Simulation summary

compound & space group & case & method & remark & result & experiment \\
\hline
Zn$_{2}$AsI & I-42d & lithium substitutional on zinc (Li$_{\mathrm{Zn}}$) & the study of a defect (r2SCAN+rVV10, against HSE06's band edges, with one trapped carrier's self-interaction removed) & - & defect formation energy for a midgap Fermi level, minimized over the allowed atomic chemical potentials 1.12 eV & - \\
Ir10Au22Be15 & Pm & - & r2SCAN & - & crystal density 16.28 g/cm³; decomposition energy ΔE$_{d}$ (compound minus competing phases) 41 meV/atom; cohesive energy of the solid 4.62 eV/atom; density of states at the Fermi energy 0.23 per eV per atom & - \\
AuRbCl$_{4}$ & C2/c & (1 1 1) slab & r2SCAN+rVV10 & - & surface energy per unit area 0.16 J/m² & - \\
SnMoO4 & Pnma & - & r2SCAN & - & crystal density 4.06 g/cm³; cohesive energy of the solid 5.23 eV/atom & - \\
Ba3GeO4 & P-4 & - & r2SCAN & - & net spin moment 0.00 μB per atom & - \\
Ba2Cu3CoS4 & C222 & - & PBEsol & - & crystal density 6.00 g/cm³; decomposition energy ΔE$_{d}$ (compound minus competing phases) 152 meV/atom; density of states at the Fermi energy 0.58 per eV per atom & - \\
NiGeTeO$_{6}$ & P312 & - & HSE06 & - & net spin moment 0.00 μB per atom & - \\
CaSnF6 & P42/m & - & rev-vdW-DF2 & - & ΔE$_{f}$ -3.14 eV/atom & - \\
Hf$_{3}$Sc$_{2}$KB$_{8}$O$_{2}$ & P-6m2 & - & r2SCAN & - & crystal density 7.51 g/cm³; decomposition energy ΔE$_{d}$ (compound minus competing phases) 64 meV/atom; cohesive energy of the solid 6.67 eV/atom; density of states at the Fermi energy 0.23 per eV per atom & - \\
IrCoFe$_{2}$ & Fm-3m & (1 1 0) slab, slab: large & BEEF-vdW, on RPBE's structures & - & E$_{ads}$(N) from BEEF-vdW -0.13 eV; E$_{ads}$(O) from BEEF-vdW -0.56 eV; nitrogen adsorption energy minus oxygen adsorption energy with the BEEF-vdW functional 0.44 eV & - \\
CoNi$_{3}$Te$_{8}$ & Pmma & (1 0 0) slab, spin-restricted & r2SCAN & - & surface energy per unit area 0.46 J/m² & - \\
Si$_{2}$ON$_{2}$ & Imm2 & - & HSE06 & - & calculated band gap 6.41 eV & - \\
AlInSi$_{2}$Se$_{6}$ & I4/mcm & - & r2SCAN+rVV10 & - & average volume per atom 28.6 Å^3/atom & - \\
Zn$_{3}$K$_{14}$As$_{6}$O & R-3 & - & r2SCAN+rVV10 & - & calculated band gap 0.92 eV & - \\
Ru$_{4}$CsSi$_{2}$As$_{2}$ & P4/mmm & - & a learned potential, on a structure that the potential relaxed and DFT didn't & - & MLIP-relaxed volume (no DFT relaxation) 18.50 Å^3/atom; formation energy from a machine-learning potential on its own relaxed structure without DFT relaxation -0.391 eV/atom; ΔE$_{MLIP}$ vs. competing phases (MLIP-relaxed, not DFT-relaxed) 132 meV/atom & - \\
CsHf2Zr3N6 & P-3m1 & - & r2SCAN & - & crystal density 8.60 g/cm³; decomposition energy ΔE$_{d}$ (compound minus competing phases) 44 meV/atom; cohesive energy of the solid 6.62 eV/atom; density of states at the Fermi energy 0.24 per eV per atom & - \\
VBO4 & P21/c & - & r2SCAN & - & calculated minimum direct energy gap 3.31 eV & - \\
Ti2Pt2N & P-3m1 & - & r2SCAN & - & ΔE$_{f}$ -1.22 eV/atom & - \\
Au$_{2}$Bi$_{4}$O$_{9}$ & P-42$_{1}$c & - & r2SCAN & - & ΔE$_{f}$ -0.94 eV/atom & - \\
Y$_{7}$Te$_{8}$I$_{5}$ & P1 & - & HSE06 & - & calculated band gap 1.59 eV & - \\
Ga$_{4}$MoZr & C2/m & - & r2SCAN & - & crystal density 7.89 g/cm³; cohesive energy of the solid 4.09 eV/atom; density of states at the Fermi energy 0.344 per eV per atom & - \\
Hg$_{3}$Na$_{16}$Te$_{8}$ & R-3m & - & G0W0@r2SCAN (with r2SCAN's spin-orbit coupling added) & - & calculated G0W0+SOC direct band gap 2.20 eV; lowest direct bandgap relative to the fundamental bandgap (one-shot GW with spin-orbit interaction) 0.00 eV & - \\
Al$_{6}$Ga$_{3}$CdHg$_{3}$Pt$_{3}$Ir$_{8}$ & Pmm2 & - & r2SCAN & - & average volume per atom 15.2 Å^3/atom & - \\
Cu$_{3}$Rb$_{2}$O$_{4}$ & C2/m & - & r2SCAN+U & - & crystal density 4.59 g/cm³; decomposition energy ΔE$_{d}$ (compound minus competing phases) 33 meV/atom & - \\
Li2CdZnGeO5 & P21 & - & SCAN & - & average volume per atom 11.7 Å^3/atom & - \\
alpha-Cu$_{4}$Ti & - & - & r2SCAN & - & average volume per atom 12.4 Å^3/atom & - \\
MgBe$_{2}$P$_{2}$O$_{8}$ & C2/c & - & PBE0 & - & average volume per atom 11.1 Å^3/atom & - \\
InAgMg & F-43m & - & r2SCAN & - & crystal density 5.99 g/cm³; decomposition energy ΔE$_{d}$ (compound minus competing phases) 42 meV/atom; cohesive energy of the solid 2.44 eV/atom; density of states at the Fermi energy 0.39 per eV per atom & - \\
Ta$_{2}$Sr$_{2}$O$_{7}$ & Fd-3m & (3 3 1) slab & r2SCAN & may be polar & surface energy per unit area 1.46 J/m² & - \\
SnNiEr & P6$_{3}$mc & compare: structure & PBEsol & 4f levels left out & V$_{0}$ (PBEsol) 19.48 Å^3/atom; formation energy calculated with the PBEsol functional -0.664 eV/atom & SnNiEr (Pnma): volume 19.88 Å³/atom (diffraction) \\
Sn$_{2}$PbI$_{6}$ & P-31m & - & HSE06 & - & ΔE$_{f}$ -0.61 eV/atom & - \\
W$_{7}$Hf & C2/m & - & r2SCAN & - & net spin moment 0.00 μB per atom & - \\